With rVV10, we obtain for half-Heusler GdPdBi a lattice constant a of 6.830 Å. When GdPdBi (F-43m) is measured, a = 6.68 Å (single crystal, XRD on crystal facets).

With BLYP, we obtain for germanium-I a lattice constant a of 5.884 Å. In the lab, it shows a = 5.657 Å (diamond cubic (cF8-C), secondary phase in Er-Li-Ge alloy, powder X-ray diffraction).

Calculations on sillenite-type Bi₁₂GeO₂₀ with MS2 yield a lattice constant a of 10.131 Å. Experimentally, it has a = 10.146 Å (cubic, 298 K).

With BEEF-vdW, we obtain for C15 YFe₂ (Fd-3m) a lattice constant a of 7.351 Å. In experiments on YFe2 (Fd-3m), a = 7.357 Å (Laves phase, X-ray powder diffraction).

With optB86b-vdW, we obtain for KOH (P21/c) a lattice constant a of 5.591 Å, a lattice constant b of 3.947 Å, a lattice constant c of 7.850 Å and a cell angle β of 110.85 degrees. When it is measured, a = 5.947 Å (77 K, neutron powder diffraction, on the paper's own axes).

With HSE06+D3, we obtain for tetragonal Ba₃InS₄Cl (I4/mcm) a lattice constant a of 8.217 Å and a lattice constant c of 14.277 Å. Measurements on it find a = 8.361, c = 14.381 Å (296 K, diffraction).

With r2SCAN, we obtain for Ta₄AlC₃ MAX phase a lattice constant a of 3.124 Å and a lattice constant c of 24.175 Å. Measurements on it find a = 3.112, c = 24.111 Å (293 K, diffraction).

With BEEF-vdW, we obtain for tetragonal Pb₂MnO₄ (P-42₁c) a lattice constant a of 13.141 Å and a lattice constant c of 5.232 Å. As measured, Pb2MnO4 (P-421c) has a = 12.773, c = 5.142 Å (diffraction).

Calculations on monoclinic cadmium metasilicate (P2₁/c) with r²SCAN+rVV10 yield a lattice constant a of 6.948 Å, a lattice constant b of 7.264 Å, a lattice constant c of 15.008 Å and a cell angle β of 94.63 degrees. As measured, it has a = 6.946, b = 7.256, c = 15.07 Å (on the paper's own axes).

With revPBE, we obtain for cubic lutetium dihydride a lattice constant a of 5.053 Å. Experiment gives LuH2 (Fm-3m) a = 5.032 Å (cubic fluorite, powder XRD).

Calculations on ε-iron monosilicide (P2₁3) with rev-vdW-DF2 yield a lattice constant a of 4.435 Å. Experiment gives it a = 4.489 Å (cubic).

Calculations on V2C (Pbcn) with vdW-DF-cx yield a lattice constant a of 4.508 Å, a lattice constant b of 5.698 Å and a lattice constant c of 4.991 Å. In the lab, it shows a = 4.567, b = 5.744, c = 5.026 Å (diffraction, on the paper's own axes).

With r²SCAN+D3, we obtain for B2 LuPd a lattice constant a of 3.395 Å. Measurements on it find a = 3.422 Å (diffraction).

With vdW-DF3-opt2, we obtain for B2 TmCd a lattice constant a of 3.650 Å. Experiment gives it a = 3.663 Å (CsCl type, 298 K).

With vdW-DF3-opt2, we obtain for tetragonal ErAu₂ (I4/mmm) a lattice constant a of 3.676 Å and a lattice constant c of 8.932 Å. Experimentally, it has a = 3.665, c = 8.932 Å (CaC2 type).

Calculations on γ-lithium aluminate with LAK yield a lattice constant a of 5.183 Å and a lattice constant c of 6.244 Å. Experiment gives it a = 5.169, c = 6.268 Å.

Calculations on orthorhombic Ba₃Er₂P₄S₁₆ (Pbcn) with rev-vdW-DF2 yield a lattice constant a of 19.020 Å, a lattice constant b of 10.211 Å and a lattice constant c of 12.555 Å. Experimentally, Ba3Er2P4S16 (Pbcn) has a = 19.078, b = 10.241, c = 12.568 Å (293 K, diffraction, on the paper's own axes).

Calculations on α-manganese molybdate (C2/m) with revTPSS yield a lattice constant a of 10.498 Å, a lattice constant b of 9.474 Å, a lattice constant c of 7.172 Å and a cell angle β of 107.16 degrees. As measured, MnMoO4 (C2/m) has a = 10.469, b = 9.516, c = 7.143 Å (single crystal, single-crystal X-ray diffraction, on the paper's own axes).

Calculations on K2Mg(CO3)2 (R-3m) with MS2 yield a lattice constant a of 5.142 Å and a lattice constant c of 17.359 Å. As measured, it has a = 5.154, c = 17.288 Å (single crystal, synchrotron single-crystal XRD).

With vdW-DF3-opt2, we obtain for m-lanthanum vanadate a lattice constant a of 6.708 Å, a lattice constant b of 7.274 Å, a lattice constant c of 8.374 Å and a cell angle β of 125.78 degrees. When it is measured, b = 7.283 Å (powder XRD at ambient pressure, on the paper's own axes).

With PBEsol, we obtain for triclinic Tl₄Nb₂S₁₁ (P-1) a lattice constant a of 7.671 Å, a lattice constant b of 8.820 Å, a lattice constant c of 13.139 Å, a cell angle β of 88.93 degrees and a cell angle γ of 85.92 degrees.

With r2SCAN, we obtain for perovskite potassium copper fluoride (I4/mcm) a lattice constant a of 5.828 Å and a lattice constant c of 7.812 Å. Measurements on it find a = 5.863, c = 7.847 Å (diffraction).

Calculations on tetragonal Ru₂Ge₃ with SCAN yield a lattice constant a of 5.703 Å and a lattice constant c of 9.217 Å. Measurements on Ru2Ge3 (P-4c2) find a = 5.709 Å (tetragonal Ru2Si3 type, x-ray diffraction).

With PBE+D3, we obtain for orthorhombic La₃Ni (Pnma) a lattice constant a of 7.035 Å, a lattice constant b of 10.028 Å and a lattice constant c of 6.469 Å.

With HSE06, we obtain for Heusler Pd₂ZrAl a lattice constant a of 6.418 Å. When it is measured, a = 6.394 Å (polycrystal, powder X-ray diffraction).

With MS2, we obtain for AuCu3-type YPt₃ a lattice constant a of 4.065 Å. When it is measured, a = 4.075 Å (ordered Cu3Au type).

With AM05, we obtain for cubic Laves phase HoIr₂ a lattice constant a of 7.454 Å. In the lab, it shows a = 7.503 Å (diffraction).

Calculations on B2 thallium chloride with AM05 yield a lattice constant a of 3.822 Å. Measurements on it find a = 3.845 Å (single crystal).

Calculations on argyrodite-type Ag₇AsS₆ with r2SCAN yield a lattice constant a of 10.511 Å. In the lab, Ag7AsS6 (P213) shows a = 10.475 Å (diffraction).

Calculations on hexagonal Hf₅Sn₃ (P6₃/mcm) with r2SCAN yield a lattice constant a of 8.399 Å and a lattice constant c of 5.701 Å. In the lab, it shows a = 8.366, c = 5.708 Å (powder X-ray diffraction).

Calculations on lawsonite (CaAl₂Si₂O₇(OH)₂·H₂O) (Cmcm) with HSE06 yield a lattice constant a of 5.835 Å, a lattice constant b of 8.840 Å and a lattice constant c of 13.126 Å. When CaAl2Si2O7(OH)2·H2O (Cmcm) is measured, a = 5.847, b = 8.79, c = 13.128 Å (295 K, diffraction, on the paper's own axes).

Calculations on trigonal palladium thiophosphate (P-3m1) with PBE0 yield a lattice constant a of 7.182 Å and a lattice constant c of 7.468 Å. When it is measured, a = 6.836, c = 7.239 Å (trigonal, single crystal).